How well do first-principles methods describe LaN (Fm-3m)?

Density. Experiment gives 6.73 g/cm³ (cubic, 298 K), 6.9 g/cm³ (cubic, theoretical), 6.85 g/cm³ (cubic, theoretical (fully dense) density) and 6.813 g/cm³ (X-ray). Calculations give 7.155 g/cm³ with LDA.

Lattice constant a. Measurements give 5.295 Å (NaCl type), 5.3 Å (NaCl type), 5.293 Å (rocksalt (NaCl)) and 5.28 Å (rock-salt). Calculations give 5.217 Å with LDA.

Volume. In the lab it is 18.62 Å³/atom (diffraction), 18.50 Å³/atom (diffraction) and 18.30 Å³/atom (diffraction). Calculations give 17.74 Å³/atom with LDA, 18.24 Å³/atom with PET-OMat-S+D3(BJ) (machine-learned potential) and 18.88 Å³/atom with optB88-vdW.